Relaxed structures from a DFT study of Cr on Sn's site in SnO2 (P42/mnm)

They can include metastable forms and reference structures, such as a clean host or a free molecule. Learned potentials proposed many of the starting structures, and made any amorphous part.

A periodic cell (CrO48Sn23, charge +2), relaxed in r2SCAN:
72
Lattice="9.5187 0 0 0 9.5187 0 0 0 9.6027" pbc="T T T"
Cr 0.004 0.002 0
O 6.203 1.469 -0.001
O 8.051 3.316 -0.001
O 8.657 0.862 1.363
O 0.862 8.657 1.376
O 3.814 0.909 1.591
Sn 2.37 2.369 1.59
Sn 7.124 2.395 1.584
O 0.912 3.816 1.59
O 5.677 3.842 1.599
O 3.842 5.677 1.597
O 8.61 5.704 1.591
Sn 2.393 7.126 1.585
Sn 7.153 7.153 1.588
O 5.702 8.608 1.591
Sn 0.002 0 3.19
Sn 4.76 0 3.194
O 1.428 1.43 3.169
O 6.27 1.415 3.177
O 8.105 3.248 3.177
O 3.289 3.287 3.194
Sn 0.001 4.759 3.194
Sn 4.76 4.762 3.202
O 6.233 6.232 3.193
O 1.42 6.266 3.178
O 3.253 8.1 3.178
O 8.091 8.092 3.17
O 3.842 0.931 4.8
O 8.604 0.916 4.801
Sn 2.379 2.378 4.8
Sn 7.148 2.371 4.799
O 0.932 3.841 4.8
O 5.691 3.83 4.798
O 3.83 5.69 4.801
O 8.588 5.677 4.8
Sn 2.372 7.147 4.801
Sn 7.142 7.141 4.8
O 0.917 8.604 4.801
O 5.678 8.588 4.8
Sn 0 0.002 6.414
Sn 4.76 0 6.406
O 1.432 1.428 6.429
O 6.265 1.42 6.421
O 3.289 3.288 6.405
O 8.1 3.254 6.421
Sn 0.001 4.759 6.405
Sn 4.762 4.759 6.398
O 6.232 6.232 6.407
O 1.416 6.269 6.423
O 3.25 8.103 6.423
O 8.092 8.088 6.428
O 3.816 0.91 8.01
Sn 2.37 2.368 8.009
Sn 7.129 2.39 8.016
O 0.91 3.813 8.009
O 5.679 3.84 8.002
O 3.842 5.676 8.002
O 8.608 5.702 8.009
Sn 2.395 7.125 8.016
Sn 7.154 7.152 8.011
O 5.706 8.61 8.008
O 8.658 0.861 8.22
O 0.863 8.656 8.235
Sn 4.76 0 9.601
O 1.356 1.355 9.601
O 3.278 3.277 9.601
Sn 0.001 4.759 9.601
Sn 4.761 4.76 9.6
O 1.47 6.202 9.601
O 6.242 6.242 9.601
O 3.317 8.049 9.601
O 8.163 8.162 9.601

A periodic cell (CrO48Sn23, charge +2, atomic moments summing to 1.8 μB), relaxed in r2SCAN with forces of up to 0.21 eV/Å left:
72
Lattice="9.5187 0 0 0 9.5187 0 0 0 9.6027" pbc="T T T"
Cr 0.003 0.002 -0.001
O 8.651 0.868 1.435
O 0.869 8.651 1.436
O 3.812 0.906 1.592
Sn 2.36 2.358 1.595
Sn 7.149 2.371 1.583
O 0.908 3.811 1.591
O 5.686 3.834 1.593
O 3.835 5.684 1.593
O 8.613 5.707 1.592
Sn 2.372 7.148 1.583
Sn 7.162 7.161 1.594
O 5.708 8.612 1.592
Sn 0.001 0 3.175
Sn 4.761 0 3.196
O 1.443 1.444 3.191
O 6.256 1.425 3.183
O 3.297 3.295 3.188
O 8.094 3.263 3.183
Sn 0.001 4.759 3.196
Sn 4.761 4.76 3.195
O 6.225 6.224 3.188
O 1.428 6.253 3.182
O 3.266 8.092 3.182
O 8.076 8.077 3.191
O 3.85 0.936 4.799
O 8.604 0.916 4.801
Sn 2.383 2.382 4.8
Sn 7.148 2.372 4.801
O 0.937 3.849 4.8
O 5.69 3.831 4.799
O 3.832 5.689 4.8
O 8.583 5.67 4.799
Sn 2.373 7.147 4.799
Sn 7.138 7.137 4.8
O 0.917 8.603 4.799
O 5.671 8.582 4.8
Sn 0.001 0 6.426
Sn 4.76 0 6.403
O 1.445 1.442 6.409
O 6.253 1.427 6.418
O 3.296 3.295 6.411
O 8.092 3.266 6.418
Sn 0.001 4.76 6.403
Sn 4.761 4.76 6.404
O 6.225 6.224 6.412
O 1.427 6.255 6.417
O 3.265 8.093 6.417
O 8.077 8.075 6.409
O 3.812 0.906 8.008
Sn 2.359 2.358 8.004
Sn 7.149 2.371 8.018
O 0.907 3.811 8.007
O 5.685 3.834 8.007
O 3.835 5.684 8.006
O 8.613 5.707 8.008
Sn 2.372 7.148 8.017
Sn 7.162 7.161 8.005
O 5.708 8.613 8.007
O 8.651 0.868 8.164
O 0.869 8.651 8.165
Sn 4.76 0 9.601
O 1.348 1.347 9.601
O 6.198 1.467 9.601
O 3.272 3.271 9.601
O 8.053 3.321 9.601
Sn 0.001 4.759 9.601
Sn 4.761 4.76 9.601
O 1.468 6.198 9.601
O 6.248 6.247 9.601
O 3.321 8.052 9.602
O 8.171 8.17 9.601

A periodic cell (CrO48Sn23, atomic moments summing to 1.8 μB), relaxed in r2SCAN:
72
Lattice="9.5187 0 0 0 9.5187 0 0 0 9.6027" pbc="T T T"
Cr 0.003 0.001 0
O 8.631 0.887 1.497
O 0.89 8.63 1.501
O 3.819 0.91 1.597
Sn 2.35 2.348 1.591
Sn 7.162 2.357 1.584
O 0.911 3.819 1.596
O 5.69 3.83 1.593
O 3.83 5.689 1.594
O 8.609 5.699 1.596
Sn 2.358 7.162 1.584
Sn 7.172 7.17 1.592
O 5.702 8.609 1.596
Sn 0.002 0 3.166
Sn 4.761 0 3.198
O 6.236 1.44 3.19
O 1.45 1.451 3.206
O 3.299 3.298 3.184
O 8.081 3.283 3.19
Sn 0.001 4.759 3.199
Sn 4.761 4.759 3.192
O 1.441 6.235 3.19
O 6.221 6.221 3.185
O 3.286 8.078 3.19
O 8.069 8.069 3.207
O 3.847 0.933 4.799
O 8.601 0.918 4.8
Sn 2.391 2.39 4.799
Sn 7.149 2.37 4.8
O 0.935 3.847 4.8
O 5.689 3.831 4.799
O 3.832 5.687 4.8
O 8.586 5.672 4.8
Sn 2.372 7.148 4.8
Sn 7.13 7.129 4.8
O 0.92 8.601 4.8
O 5.673 8.585 4.8
Sn 0 0.002 6.434
Sn 4.76 0 6.401
O 6.234 1.441 6.409
O 1.452 1.451 6.393
O 3.299 3.298 6.415
O 8.079 3.284 6.409
Sn 0.001 4.76 6.402
Sn 4.761 4.76 6.407
O 1.44 6.236 6.41
O 6.221 6.221 6.415
O 3.285 8.079 6.41
O 8.07 8.068 6.393
O 3.818 0.909 8.003
Sn 2.349 2.348 8.009
Sn 7.162 2.357 8.015
O 0.911 3.818 8.003
O 5.69 3.83 8.006
O 3.83 5.689 8.006
O 8.609 5.7 8.004
Sn 2.358 7.162 8.016
Sn 7.171 7.171 8.008
O 5.701 8.609 8.003
O 8.629 0.889 8.099
O 0.89 8.63 8.101
Sn 4.76 0.001 9.601
O 1.369 1.37 9.602
O 6.193 1.469 9.601
O 3.276 3.275 9.601
O 8.053 3.326 9.601
Sn 0.001 4.759 9.601
Sn 4.76 4.76 9.601
O 1.468 6.193 9.601
O 6.244 6.244 9.601
O 3.328 8.051 9.601
O 8.149 8.147 9.601

A periodic cell (CrO48Sn23, charge -2), relaxed in r2SCAN:
72
Lattice="9.5187 0 0 0 9.5187 0 0 0 9.6027" pbc="T T T"
Sn 4.764 0.011 -0.001
O 6.199 1.473 -0.001
O 3.34 8.058 0.002
O 8.669 0.937 1.54
O 0.886 8.612 1.541
O 3.827 0.921 1.6
Sn 2.339 2.343 1.577
Sn 7.188 2.353 1.588
O 0.924 3.835 1.599
O 5.704 3.828 1.591
O 3.828 5.702 1.594
O 8.612 5.699 1.598
Sn 2.35 7.182 1.589
Sn 7.178 7.172 1.591
O 5.711 8.616 1.594
Sn 0.01 0.009 3.166
Sn 4.769 0.01 3.197
O 6.237 1.449 3.196
O 1.471 1.466 3.22
O 3.306 3.306 3.175
O 8.082 3.31 3.198
Sn 0.011 4.768 3.2
Sn 4.764 4.762 3.184
O 1.453 6.229 3.198
O 6.22 6.219 3.184
O 3.304 8.083 3.196
O 8.064 8.069 3.212
O 3.858 0.949 4.801
O 8.602 0.929 4.802
Sn 2.408 2.406 4.8
Sn 7.159 2.381 4.8
O 5.689 3.834 4.798
O 0.951 3.857 4.799
O 3.835 5.689 4.801
O 8.59 5.674 4.801
Sn 7.131 7.13 4.799
Sn 2.382 7.158 4.8
O 0.93 8.601 4.799
O 5.676 8.588 4.799
Sn 0.01 0.009 6.435
Sn 4.769 0.01 6.4
O 1.467 1.47 6.379
O 6.23 1.453 6.402
O 3.307 3.305 6.425
O 8.084 3.304 6.404
Sn 0.011 4.768 6.403
Sn 4.763 4.763 6.414
O 1.451 6.236 6.404
O 6.22 6.219 6.416
O 3.311 8.081 6.402
O 8.069 8.063 6.386
O 3.836 0.923 8
Sn 2.344 2.337 8.022
Sn 7.182 2.35 8.011
O 0.922 3.826 8
O 5.702 3.827 8.005
O 3.829 5.703 8.008
O 8.617 5.71 8.006
Sn 2.354 7.187 8.012
Sn 7.174 7.178 8.009
O 5.7 8.611 8.002
O 8.611 0.887 8.058
O 0.94 8.667 8.058
O 1.395 1.396 9.601
O 3.29 3.289 9.601
O 8.059 3.339 9.598
Sn 0.013 4.763 9.6
Sn 4.763 4.762 9.601
O 1.474 6.198 9.601
O 6.243 6.241 9.601
O 8.149 8.148 9.601
Cr 9.49 9.489 9.599

A periodic cell (CrO48Sn23, charge -2, atomic moments summing to 3.6 μB), relaxed in r2SCAN:
72
Lattice="9.5187 0 0 0 9.5187 0 0 0 9.6027" pbc="T T T"
Cr 0.001 0 -0.001
O 8.611 0.905 1.55
O 0.909 8.614 1.548
O 3.83 0.918 1.602
Sn 2.346 2.345 1.58
Sn 7.171 2.348 1.588
O 0.92 3.831 1.6
O 5.697 3.824 1.596
O 3.823 5.695 1.599
O 8.6 5.688 1.603
Sn 2.35 7.171 1.589
Sn 7.174 7.173 1.579
O 5.691 8.601 1.6
Sn 0.002 0 3.159
Sn 4.761 0 3.199
O 6.222 1.447 3.198
O 1.455 1.456 3.212
O 3.301 3.299 3.182
O 8.074 3.296 3.197
Sn 0.002 4.759 3.199
Sn 4.76 4.759 3.188
O 1.447 6.222 3.199
O 6.219 6.219 3.182
O 3.299 8.072 3.199
O 8.066 8.063 3.212
O 3.844 0.934 4.801
O 8.6 0.918 4.801
Sn 2.393 2.392 4.8
Sn 7.15 2.37 4.799
O 0.936 3.844 4.799
O 5.689 3.831 4.798
O 3.831 5.687 4.801
O 8.585 5.675 4.801
Sn 2.371 7.149 4.8
Sn 7.128 7.127 4.8
O 0.92 8.601 4.799
O 5.677 8.585 4.799
Sn 0.001 0 6.441
Sn 4.761 0 6.401
O 6.222 1.447 6.401
O 1.455 1.455 6.388
O 3.301 3.299 6.418
O 8.074 3.297 6.401
Sn 0.001 4.76 6.401
Sn 4.76 4.76 6.411
O 1.446 6.223 6.402
O 6.219 6.219 6.418
O 3.299 8.072 6.402
O 8.066 8.063 6.388
O 3.83 0.918 8
Sn 2.346 2.345 8.02
Sn 7.171 2.349 8.01
O 0.92 3.831 7.997
O 5.697 3.823 8.001
O 3.823 5.695 8.004
O 8.6 5.688 8
Sn 2.349 7.171 8.011
Sn 7.174 7.173 8.02
O 5.691 8.601 7.997
O 8.612 0.906 8.052
O 0.908 8.614 8.051
Sn 4.761 0.001 9.601
O 1.418 1.42 9.601
O 6.19 1.468 9.601
O 3.297 3.294 9.601
O 8.053 3.328 9.601
Sn 0.001 4.76 9.601
Sn 4.76 4.759 9.601
O 1.467 6.191 9.602
O 6.223 6.224 9.601
O 3.331 8.051 9.601
O 8.102 8.098 9.601

A periodic cell (CrO48Sn23, charge +1, atomic moments summing to 0.9 μB), relaxed in r2SCAN with forces of up to 0.24 eV/Å left:
72
Lattice="9.5187 0 0 0 9.5187 0 0 0 9.6027" pbc="T T T"
O 8.652 0.868 1.435
O 0.869 8.65 1.437
O 3.814 0.908 1.592
Sn 2.36 2.36 1.595
Sn 7.147 2.373 1.582
O 0.909 3.814 1.592
O 5.684 3.835 1.594
O 3.836 5.683 1.593
O 8.611 5.705 1.592
Sn 2.373 7.146 1.582
Sn 7.161 7.16 1.594
O 5.705 8.611 1.592
Sn 0.001 0 3.176
Sn 4.76 0 3.196
O 1.443 1.444 3.19
O 6.257 1.425 3.182
O 3.296 3.295 3.188
O 8.095 3.262 3.182
Sn 0.001 4.759 3.196
Sn 4.76 4.76 3.196
O 6.225 6.224 3.188
O 1.427 6.255 3.182
O 3.265 8.092 3.182
O 8.075 8.076 3.19
O 3.851 0.937 4.8
O 8.605 0.915 4.801
Sn 2.384 2.383 4.8
Sn 7.149 2.371 4.8
O 5.69 3.83 4.799
O 0.938 3.85 4.8
O 3.831 5.689 4.8
O 8.583 5.668 4.8
Sn 2.372 7.148 4.8
Sn 7.136 7.136 4.8
O 0.916 8.604 4.799
O 5.669 8.582 4.8
Sn 0.001 0 6.424
Sn 4.76 0 6.404
O 1.445 1.443 6.409
O 6.255 1.427 6.418
O 3.296 3.295 6.411
O 8.093 3.264 6.418
Sn 0.001 4.76 6.404
Sn 4.761 4.76 6.404
O 6.225 6.224 6.411
O 1.426 6.256 6.418
O 3.264 8.094 6.418
O 8.077 8.075 6.409
O 3.815 0.908 8.008
Sn 2.36 2.359 8.005
Sn 7.147 2.372 8.018
O 0.909 3.813 8.008
O 5.685 3.835 8.006
O 3.836 5.684 8.006
O 8.611 5.704 8.008
Sn 2.374 7.146 8.018
Sn 7.162 7.16 8.005
O 5.706 8.611 8.007
O 8.651 0.868 8.162
O 0.869 8.651 8.165
Cr 0.002 0.001 9.602
Sn 4.76 0 9.601
O 1.35 1.349 9.601
O 6.2 1.466 9.601
O 3.272 3.271 9.601
O 8.053 3.32 9.601
Sn 0.001 4.759 9.601
Sn 4.761 4.76 9.601
O 1.467 6.199 9.601
O 6.248 6.247 9.601
O 3.321 8.052 9.601
O 8.169 8.168 9.601

A periodic cell (CrO48Sn23, charge +2), relaxed in HSE06 with forces of up to 0.21 eV/Å left:
72
Lattice="9.5187 0 0 0 9.5187 0 0 0 9.6027" pbc="T T T"
Cr 0.005 0.003 0.001
O 6.204 1.474 -0.001
O 8.046 3.315 -0.001
O 8.669 0.85 1.34
O 0.852 8.668 1.353
O 3.817 0.91 1.592
Sn 2.367 2.367 1.592
Sn 7.114 2.406 1.58
O 0.912 3.818 1.592
O 5.671 3.849 1.598
O 3.848 5.67 1.597
O 8.61 5.701 1.592
Sn 2.404 7.115 1.58
Sn 7.155 7.155 1.59
O 5.7 8.608 1.592
Sn 4.76 -0.001 3.193
O 1.424 1.427 3.17
O 6.267 1.426 3.173
O 3.287 3.286 3.195
O 8.094 3.252 3.173
Sn 0.001 4.759 3.193
Sn 4.76 4.761 3.205
O 6.235 6.234 3.194
O 1.428 6.265 3.175
O 3.254 8.091 3.175
O 8.094 8.095 3.171
Sn 0.003 9.516 3.194
O 3.839 0.924 4.799
O 8.605 0.915 4.799
Sn 2.379 2.378 4.8
Sn 7.147 2.373 4.799
O 0.925 3.838 4.8
O 5.689 3.832 4.799
O 3.832 5.689 4.801
O 8.595 5.68 4.799
Sn 2.373 7.146 4.801
Sn 7.142 7.141 4.8
O 0.915 8.605 4.803
O 5.681 8.594 4.8
Sn 4.76 0 6.407
Sn 9.516 0.003 6.411
O 1.428 1.425 6.429
O 6.265 1.428 6.424
O 3.288 3.286 6.404
O 8.092 3.254 6.424
Sn 0 4.759 6.407
Sn 4.762 4.759 6.395
O 6.234 6.233 6.406
O 1.427 6.266 6.426
O 3.253 8.093 6.426
O 8.096 8.091 6.428
O 3.819 0.91 8.008
Sn 2.368 2.366 8.007
Sn 7.118 2.401 8.019
O 0.911 3.817 8.008
O 5.673 3.846 8.003
O 3.849 5.67 8.002
O 8.609 5.7 8.007
Sn 2.405 7.114 8.02
Sn 7.156 7.154 8.009
O 5.702 8.609 8.007
O 8.669 0.851 8.243
O 0.851 8.669 8.258
Sn 4.76 0 9.601
O 1.352 1.351 9.601
O 3.272 3.271 9.601
Sn 0.001 4.759 9.601
Sn 4.761 4.76 9.601
O 1.475 6.203 9.601
O 6.249 6.248 9.601
O 3.316 8.044 9.601
O 8.167 8.166 9.601

A periodic cell (CrO48Sn23, charge +1, net moment 1 μB), relaxed in HSE06:
72
Lattice="9.5187 0 0 0 9.5187 0 0 0 9.6027" pbc="T T T"
O 8.655 0.865 1.438
O 0.866 8.654 1.44
O 3.816 0.907 1.593
Sn 2.36 2.36 1.6
Sn 7.143 2.377 1.579
O 0.908 3.816 1.593
O 5.68 3.839 1.593
O 3.84 5.679 1.592
O 8.613 5.703 1.593
Sn 2.377 7.142 1.579
Sn 7.161 7.161 1.599
O 5.703 8.612 1.593
Sn 0.001 0 3.18
Sn 4.76 0 3.195
O 1.442 1.443 3.192
O 6.255 1.432 3.18
O 3.294 3.293 3.192
O 8.088 3.264 3.18
Sn 0.001 4.759 3.195
Sn 4.76 4.76 3.196
O 6.227 6.226 3.191
O 1.434 6.254 3.181
O 3.266 8.086 3.181
O 8.077 8.077 3.192
O 3.85 0.931 4.799
O 8.603 0.917 4.8
Sn 2.385 2.384 4.8
Sn 7.146 2.374 4.8
O 0.932 3.849 4.8
O 5.687 3.833 4.8
O 3.834 5.686 4.8
O 8.588 5.67 4.799
Sn 2.374 7.145 4.8
Sn 7.136 7.135 4.8
O 0.918 8.602 4.8
O 5.671 8.588 4.8
Sn 0.001 0 6.421
Sn 4.76 0 6.404
O 1.444 1.442 6.407
O 6.254 1.433 6.419
O 3.295 3.293 6.408
O 8.087 3.265 6.419
Sn 0.001 4.759 6.404
Sn 4.761 4.759 6.403
O 6.227 6.226 6.408
O 1.432 6.255 6.419
O 3.265 8.087 6.419
O 8.078 8.076 6.407
O 3.817 0.907 8.007
Sn 2.361 2.359 8
Sn 7.143 2.376 8.02
O 0.908 3.815 8.007
O 5.681 3.839 8.007
O 3.84 5.679 8.007
O 8.613 5.702 8.007
Sn 2.377 7.142 8.02
Sn 7.161 7.16 8.001
O 5.704 8.612 8.007
O 8.655 0.865 8.16
O 0.866 8.654 8.162
Cr 0.003 0.002 9.602
Sn 4.76 0 9.601
O 1.348 1.347 9.601
O 6.202 1.468 9.601
O 3.265 3.264 9.601
O 8.052 3.317 9.601
Sn 0.001 4.759 9.601
Sn 4.761 4.76 9.601
O 1.469 6.201 9.601
O 6.255 6.255 9.601
O 3.318 8.051 9.601
O 8.172 8.171 9.601

A periodic cell (CrO48Sn23, net moment 2 μB), relaxed in HSE06 with forces of up to 0.12 eV/Å left:
72
Lattice="9.5187 0 0 0 9.5187 0 0 0 9.6027" pbc="T T T"
Cr 0.003 0.001 0
O 8.633 0.885 1.497
O 0.889 8.632 1.501
O 3.821 0.908 1.596
Sn 2.35 2.348 1.591
Sn 7.162 2.357 1.584
O 0.91 3.821 1.596
O 5.689 3.832 1.594
O 3.832 5.687 1.594
O 8.611 5.697 1.596
Sn 2.358 7.162 1.584
Sn 7.172 7.17 1.592
O 5.7 8.611 1.596
Sn 0.002 0 3.166
Sn 4.761 0 3.198
O 6.238 1.442 3.19
O 1.452 1.453 3.206
O 3.297 3.296 3.184
O 8.079 3.281 3.19
Sn 0.001 4.759 3.199
Sn 4.761 4.759 3.192
O 1.443 6.237 3.19
O 6.223 6.223 3.185
O 3.284 8.076 3.19
O 8.067 8.066 3.207
O 3.849 0.931 4.799
O 8.603 0.916 4.8
Sn 2.391 2.39 4.799
Sn 7.149 2.37 4.8
O 0.934 3.849 4.8
O 5.687 3.833 4.8
O 3.834 5.685 4.799
O 8.588 5.67 4.8
Sn 2.372 7.148 4.8
Sn 7.13 7.129 4.8
O 0.918 8.603 4.8
O 5.672 8.587 4.8
Sn 0 0.002 6.434
Sn 4.76 0 6.401
O 6.236 1.443 6.409
O 1.454 1.453 6.393
O 3.297 3.296 6.415
O 8.077 3.283 6.409
Sn 0.001 4.76 6.402
Sn 4.761 4.76 6.407
O 1.442 6.237 6.41
O 6.223 6.223 6.415
O 3.283 8.076 6.41
O 8.068 8.066 6.393
O 3.82 0.908 8.003
Sn 2.349 2.348 8.009
Sn 7.162 2.357 8.015
O 0.91 3.82 8.003
O 5.688 3.832 8.006
O 3.832 5.687 8.005
O 8.611 5.698 8.004
Sn 2.358 7.162 8.016
Sn 7.171 7.171 8.008
O 5.699 8.611 8.003
O 8.631 0.887 8.099
O 0.888 8.632 8.101
Sn 4.76 0.001 9.601
O 1.372 1.372 9.602
O 6.195 1.471 9.601
O 3.274 3.272 9.601
O 8.05 3.324 9.601
Sn 0.001 4.759 9.601
Sn 4.76 4.76 9.601
O 1.47 6.194 9.601
O 6.246 6.246 9.601
O 3.326 8.049 9.601
O 8.147 8.145 9.601

A periodic cell (CrO48Sn23, charge -2), relaxed in HSE06 with forces of up to 0.29 eV/Å left:
72
Lattice="9.5187 0 0 0 9.5187 0 0 0 9.6027" pbc="T T T"
O 3.331 8.055 0.003
O 3.843 0.922 1.602
O 8.651 0.946 1.592
Sn 7.19 2.347 1.589
Sn 2.35 2.355 1.578
O 0.926 3.848 1.601
O 5.703 3.835 1.596
O 3.834 5.701 1.597
O 8.61 5.688 1.602
Sn 2.344 7.18 1.593
Sn 7.181 7.175 1.577
O 0.907 8.589 1.599
O 5.694 8.611 1.599
Sn 0.015 0.006 3.164
Sn 4.766 0.006 3.197
O 1.482 1.47 3.217
O 6.223 1.461 3.201
O 3.308 3.307 3.185
O 8.065 3.319 3.205
Sn 0.008 4.764 3.198
Sn 4.767 4.766 3.187
O 1.47 6.21 3.206
O 6.227 6.227 3.184
O 3.317 8.063 3.202
O 8.057 8.065 3.21
O 3.85 0.932 4.8
O 8.608 0.926 4.799
Sn 2.402 2.401 4.801
Sn 7.155 2.376 4.799
O 5.69 3.844 4.798
O 0.935 3.851 4.8
O 3.845 5.69 4.801
O 8.602 5.682 4.8
Sn 7.135 7.135 4.799
Sn 2.379 7.152 4.8
O 0.931 8.605 4.8
O 5.681 8.6 4.8
Sn 0.01 0.007 6.439
Sn 4.765 0.007 6.401
O 1.473 1.477 6.385
O 6.21 1.468 6.392
O 3.309 3.307 6.417
O 8.065 3.314 6.395
Sn 0.007 4.764 6.402
Sn 4.766 4.766 6.414
O 1.465 6.221 6.398
O 6.225 6.225 6.413
O 3.319 8.063 6.397
O 8.065 8.053 6.386
O 3.845 0.923 7.998
O 8.586 0.901 8.008
Sn 7.18 2.346 8.005
Sn 2.355 2.352 8.022
O 0.924 3.842 7.997
O 5.701 3.835 8.002
O 3.835 5.704 8.004
O 8.613 5.692 7.999
Sn 2.348 7.186 8.01
Sn 7.175 7.178 8.018
O 0.954 8.642 8.02
O 5.684 8.608 7.997
Sn 4.764 0.007 9.601
O 1.458 1.453 9.601
O 6.2 1.474 9.601
O 3.31 3.309 9.601
O 8.057 3.33 9.596
Sn 0.007 4.763 9.6
Sn 4.767 4.766 9.601
O 1.474 6.202 9.6
O 6.228 6.228 9.601
O 8.081 8.106 9.598
Cr 9.494 9.507 9.598

A periodic cell (CrO48Sn23, charge +2, net moment 2 μB), relaxed in HSE06 with forces of up to 0.13 eV/Å left:
72
Lattice="9.5187 0 0 0 9.5187 0 0 0 9.6027" pbc="T T T"
O 8.655 0.865 1.436
O 0.865 8.654 1.437
O 3.815 0.906 1.592
Sn 2.358 2.357 1.6
Sn 7.145 2.374 1.581
O 0.907 3.814 1.592
O 5.681 3.839 1.593
O 3.84 5.679 1.593
O 8.614 5.704 1.592
Sn 2.375 7.144 1.58
Sn 7.165 7.163 1.599
O 5.705 8.613 1.592
Sn 0 0.001 3.179
Sn 4.76 0 3.197
O 1.442 1.443 3.191
O 6.254 1.432 3.181
O 3.294 3.293 3.192
O 8.087 3.266 3.181
Sn 0.001 4.759 3.197
Sn 4.761 4.76 3.198
O 6.227 6.226 3.191
O 1.435 6.252 3.18
O 3.267 8.085 3.18
O 8.077 8.078 3.191
O 3.849 0.932 4.8
O 8.603 0.917 4.801
Sn 2.38 2.378 4.8
Sn 7.148 2.372 4.8
O 0.933 3.848 4.8
O 5.688 3.832 4.8
O 3.833 5.687 4.8
O 8.588 5.67 4.8
Sn 2.373 7.147 4.8
Sn 7.141 7.14 4.8
O 0.917 8.602 4.799
O 5.671 8.587 4.8
Sn 0.001 0 6.421
Sn 4.76 0 6.403
O 1.444 1.441 6.409
O 6.253 1.434 6.419
O 3.294 3.293 6.408
O 8.086 3.267 6.419
Sn 0.001 4.759 6.403
Sn 4.76 4.76 6.402
O 6.227 6.226 6.408
O 1.433 6.253 6.419
O 3.267 8.086 6.419
O 8.079 8.076 6.408
O 3.815 0.906 8.007
Sn 2.357 2.357 7.999
Sn 7.146 2.374 8.019
O 0.907 3.814 8.007
O 5.681 3.839 8.007
O 3.84 5.68 8.006
O 8.614 5.704 8.007
Sn 2.375 7.145 8.019
Sn 7.164 7.164 8
O 5.705 8.613 8.007
O 8.655 0.865 8.163
O 0.866 8.654 8.164
Cr 0.003 0.002 9.602
Sn 4.76 0 9.601
O 1.346 1.345 9.601
O 6.2 1.47 9.601
O 3.264 3.263 9.601
O 8.05 3.319 9.601
Sn 0.001 4.759 9.601
Sn 4.76 4.76 9.601
O 1.47 6.199 9.601
O 6.256 6.255 9.601
O 3.32 8.049 9.601
O 8.174 8.173 9.601

A periodic cell (CrO48Sn23, charge +2), relaxed in HSE06 with forces of up to 0.21 eV/Å left:
72
Lattice="9.5187 0 0 0 9.5187 0 0 0 9.6027" pbc="T T T"
O 6.197 1.46 -0.001
O 8.667 0.868 1.412
O 0.865 8.663 1.413
O 3.803 0.912 1.589
Sn 7.137 2.373 1.58
O 0.913 3.804 1.589
O 5.67 3.837 1.595
O 3.837 5.669 1.595
O 8.607 5.709 1.584
Sn 2.373 7.136 1.578
Sn 7.103 7.103 1.64
O 5.708 8.605 1.584
Sn 2.425 2.425 1.657
O 1.445 1.443 3.171
O 6.254 1.424 3.176
O 3.305 3.304 3.233
O 8.087 3.262 3.175
Sn 4.76 4.758 3.209
Sn 9.517 4.756 3.197
O 6.214 6.213 3.224
O 1.425 6.254 3.177
O 3.262 8.086 3.175
O 8.066 8.067 3.176
Sn 4.757 9.516 3.197
Sn 9.511 9.511 3.166
O 3.838 0.923 4.8
O 8.607 0.908 4.801
Sn 2.359 2.358 4.8
Sn 7.147 2.367 4.799
O 0.923 3.837 4.8
O 5.694 3.828 4.8
O 3.828 5.693 4.799
O 8.589 5.672 4.8
Sn 2.368 7.146 4.801
Sn 7.152 7.152 4.8
O 0.909 8.607 4.799
O 5.672 8.588 4.8
O 1.444 1.444 6.429
O 6.255 1.424 6.423
O 3.305 3.304 6.366
O 8.086 3.261 6.424
Sn 4.759 4.759 6.39
Sn 9.517 4.756 6.402
O 6.214 6.213 6.376
O 1.425 6.253 6.423
O 3.263 8.086 6.424
O 8.068 8.065 6.423
Sn 4.757 9.516 6.403
Sn 9.512 9.51 6.434
Sn 2.425 2.424 7.943
O 3.804 0.912 8.011
Sn 7.136 2.372 8.022
O 0.913 3.802 8.011
O 5.67 3.837 8.005
O 3.838 5.669 8.005
O 8.607 5.707 8.015
Sn 2.373 7.136 8.02
Sn 7.104 7.102 7.96
O 5.709 8.605 8.016
O 8.664 0.864 8.187
O 0.869 8.666 8.188
Cr 0.182 0.181 9.601
O 1.366 1.365 9.601
O 3.258 3.257 9.601
O 8.05 3.315 9.601
Sn -0.001 4.751 9.601
Sn 4.759 4.758 9.601
O 1.461 6.196 9.6
O 6.25 6.249 9.601
O 3.316 8.049 9.601
O 8.158 8.157 9.601
Sn 4.752 9.517 9.601
